{"compound": "Cs4Ba3Bi(CO3)4SeF3", "space_group": "Pm", "method": "HSE06 with spin-orbit coupling", "band gap with spin-orbit coupling in HSE06 [eV]": 0.49, "spin splitting at the valence edge in HSE06 [meV]": 220, "linear coefficient of the valence edge's spin splitting in HSE06 [eV Å]": 4.53, "share of Rashba's pattern in the valence edge's spins in HSE06 [%]": 49, "share of the valence edge's spins on one axis in HSE06 [%]": 100, "overall share of the valence edge's spins on one axis in HSE06 [%]": 100}
{"compound": "SnC2NH8I3", "space_group": "Pm", "method": "HSE06 with spin-orbit coupling", "band gap with spin-orbit coupling in HSE06 [eV]": 1.07, "spin splitting at the valence edge in HSE06 [meV]": 13, "linear coefficient of the valence edge's spin splitting in HSE06 [eV Å]": 0.65, "share of Rashba's pattern in the valence edge's spins in HSE06 [%]": 72, "share of the valence edge's spins on one axis in HSE06 [%]": 91, "overall share of the valence edge's spins on one axis in HSE06 [%]": 91}
{"compound": "Bi2O2(TeO3)", "space_group": "Cmc21", "method": "HSE06 with spin-orbit coupling", "band gap with spin-orbit coupling in HSE06 [eV]": 3.02, "spin splitting at the valence edge in HSE06 [meV]": 9, "linear coefficient of the valence edge's spin splitting in HSE06 [eV Å]": 0.14, "share of Rashba's pattern in the valence edge's spins in HSE06 [%]": 70, "share of the valence edge's spins on one axis in HSE06 [%]": 96, "overall share of the valence edge's spins on one axis in HSE06 [%]": 96, "measured": "Bi2O2(TeO3) (Aem2): band gap 3.21 eV"}
{"compound": "InScSb2B3N3Te6", "space_group": "P3", "method": "HSE06 with spin-orbit coupling", "band gap with spin-orbit coupling in HSE06 [eV]": 0.37, "spin splitting at the valence edge in HSE06 [meV]": 84, "spin splitting at the conduction edge in HSE06 [meV]": 288, "linear coefficient of the conduction edge's spin splitting in HSE06 [eV Å]": 1.97, "share of Rashba's pattern in the conduction edge's spins in HSE06 [%]": 100, "share of the conduction edge's spins on one axis in HSE06 [%]": 50}
{"compound": "BiCa6S2ClF10", "space_group": "I4mm", "method": "HSE06 with spin-orbit coupling", "band gap with spin-orbit coupling in HSE06 [eV]": 0.59, "spin splitting at the valence edge in HSE06 [meV]": 109, "linear coefficient of the valence edge's spin splitting in HSE06 [eV Å]": 2.91, "share of Rashba's pattern in the valence edge's spins in HSE06 [%]": 91, "share of the valence edge's spins on one axis in HSE06 [%]": 79, "overall share of the valence edge's spins on one axis in HSE06 [%]": 50}
{"compound": "TlBiC2O6", "space_group": "P2_1", "method": "HSE06 with spin-orbit coupling", "band gap with spin-orbit coupling in HSE06 [eV]": 3.73, "spin splitting at the valence edge in HSE06 [meV]": 1, "linear coefficient of the valence edge's spin splitting in HSE06 [eV Å]": 0.04, "share of Rashba's pattern in the valence edge's spins in HSE06 [%]": 0.00, "spin splitting at the conduction edge in HSE06 [meV]": 394, "valley splitting of the valence edge in HSE06 [meV]": 0.000}
{"compound": "Hg2O", "space_group": "P3_121", "method": "HSE06 with spin-orbit coupling", "band gap with spin-orbit coupling in HSE06 [eV]": 0.98, "spin splitting at the valence edge in HSE06 [meV]": 1, "spin splitting at the conduction edge in HSE06 [meV]": 0.000, "linear coefficient of the conduction edge's spin splitting in HSE06 [eV Å]": 0.12, "share of Rashba's pattern in the conduction edge's spins in HSE06 [%]": 0.00, "share of the conduction edge's spins on one axis in HSE06 [%]": 98}
{"compound": "TaON", "space_group": "Pca2_1", "method": "HSE06 with spin-orbit coupling", "band gap with spin-orbit coupling in HSE06 [eV]": 2.92, "spin splitting at the valence edge in HSE06 [meV]": 20, "spin splitting at the conduction edge in HSE06 [meV]": 8, "linear coefficient of the conduction edge's spin splitting in HSE06 [eV Å]": 0.06, "share of Rashba's pattern in the conduction edge's spins in HSE06 [%]": 77, "share of the conduction edge's spins on one axis in HSE06 [%]": 92, "measured": "TaON (P21/c): band gap 2.5 eV"}